Computed values

According to DFT (r2SCAN), KBaV2O6 [Fm-3m] has a density of states N(E) averaged over approximately EF ± 0.2 eV of 0.227 states/eV per atom. At the DFT (r2SCAN) level, HfZr2TiO8 [P-42m] (ε_biax = -0.5% in the (100) plane) shows a c-axis lattice parameter of 5.037 Å, a crystallographic density Dx of 6.891 g/cm^3, an average nearest-neighbor distance ⟨dNN⟩ of 1.990 Å, a shortest bond length from Zr to its first coordination sphere of 2.093 Å, a longest Zr–X distance (X = first-shell neighbor) of 2.333 Å and a lattice strain perpendicular to the (100) planes of 0.386 %. According to revM06, Ca3ZnN2O [P4/mmm] has a calculated minimum direct band gap of 3.649 eV. At the TM level, CsSnSb [P3m1] (remark: doubtful: the gap is so narrow that the bands may be inverted) shows a conduction-band effective mass of 0.45 mₑ. At the BLYP+U level, Cu2Ga2STe3 [C2] shows a mean atomic volume of 27.8 Å³ per atom. According to hybrid DFT (HSE06), Sr4Te3 [R-3m] has a formation energy per atom of -1.63 eV atom⁻¹. According to r2SCAN+rVV10, TiPt2Se4Te2 [P-3m1] (-1% [11-20] uniaxial strain) has a magnetic moment per atom of 0.03 μB/atom. At the optB88-vdW level, Mg2SiGeN4 [Pc] shows a conduction-band effective mass of 0.31 mₑ. According to hybrid DFT (HSE06), Pb5Se3Te2 [Immm] has a calculated bandgap of 0.77 eV. At the AM05 level, CaPdAgSi2 [I-4m2] shows a calculated bandgap of 0.00 eV. At the RPA@r2SCAN level, Ti3ReNi2 [P4/mmm] shows a formation energy per atom of -0.39 eV atom⁻¹. At the DFT (r2SCAN) level, Li2Tl2STe3 [C2] (ε_biax = +0.5% in the (001) plane) shows an E_strain of 0.196 meV per atom and an average in-plane stress (tensile positive) of 0.200 GPa. At the SCAN level, K2PbSb2 [Ibam] (remark: doubtful: it includes the strain energy of another functional's geometry) shows a formation energy per atom of -0.33 eV atom⁻¹. According to PBEsol+D3(BJ), NaLi2AgI4 [I-42m] (remark: doubtful: it includes the strain energy of another functional's geometry) has a formation energy per atom of -1.19 eV atom⁻¹. According to HSE06+BSE, KNa2CuO2 [I4/mmm] has a binding energy of the first direct exciton of 1.855 eV and a photon energy of the first optically allowed exciton resonance of 2.815 eV. According to CHGNet 0.3.0 (machine-learned potential), SrZn2O3 [Cmmm] has a softest optical mode frequency at q = 0 (negative if unstable) of -169.4 cm⁻¹. According to DFT (r2SCAN), GaAlInBP4 [Pm] has a formation energy per atom of -0.29 eV atom⁻¹. At the HSE12 level, Ge3Si5 [I-42m] shows a mean atomic volume of 20.9 Å³ per atom. At the PET-OMat-S (machine-learned potential) level, MnFe2 [Cmcm] (ε_biax = +1.2% in the (100) plane) shows a softest optical mode frequency at q = 0 (negative if unstable) of 139.3 cm⁻¹. According to DFT-PBEsol, Al6PAs5 [P3m1] (remark: doubtful: two programs disagree under PBEsol) has an average high-frequency dielectric constant of 9.309 and a static refractive index n(0) averaged over directions of 3.051. At the mTASK level, Rb2V2Br3Cl3 [Pm] (remark: not the ground state) shows a maximum spin magnetic moment on a single atom of 2.818 μ_B. According to BEEF-vdW, SrCaCu2 [Amm2] has a calculated bandgap of 0.00 eV. At the DFT (LDA) level, ZrHf2S2Se4 [P3m1] shows a formation energy per atom of -1.45 eV atom⁻¹. According to DFT (r2SCAN), TaNbMo2 [P4/mmm] has a mean atomic volume of 16.6 Å³ per atom. According to DFT (r2SCAN), RuPdP [F-43m] has a density of states N(E) averaged over approximately EF ± 0.2 eV of 0.382 states/eV per atom, a ⟨vF⟩ of 7.427 10⁵ m/s, a Hill-averaged shear modulus GH of 86.84 GPa, a Hill Young's modulus EH of 230.9 GPa, an elastic stiffness constant C11 of 450.6 GPa and an elastic stiffness constant C12 of 113.2 GPa. According to DFT-PBEsol, GePb2Si2C4Sn [P1] (+1% [001] uniaxial strain) has a calculated minimum direct band gap of 0.488 eV. At the DFT-PBEsol level, LiScPtSi [F-43m] (ε_biax = -2% in the (001) plane) shows a mean atomic volume of 14.2 Å³ per atom. At the WC level, TaPd5 [Cmmm] shows a mean atomic volume of 14.9 Å³ per atom. According to DFT (r2SCAN), BeCd4Se5 [I-4] has a conduction-band effective mass of 0.13 mₑ. According to rMS-RPBEl, Sr2Cu3Ge [R-3m] (using the Sr2Pd3Ge cell parameters) has a density of states N(E) averaged over approximately EF ± 0.2 eV of 0.403 states/eV per atom. At the GW (G0W0 from PBE) level, GaAl3N4 [R3m] (-2% biaxial strain in the (0001) plane) shows a calculated minimum direct band gap of 4.677 eV. Measurements on GaAl3N4 (alloy, P63mc) find a band gap of 5.2 eV (film, doped, 295 K, photoluminescence). At the TASK level, Ba2LaNbO6 [C2/m] (+1% [100] uniaxial strain) shows a calculated bandgap of 4.25 eV.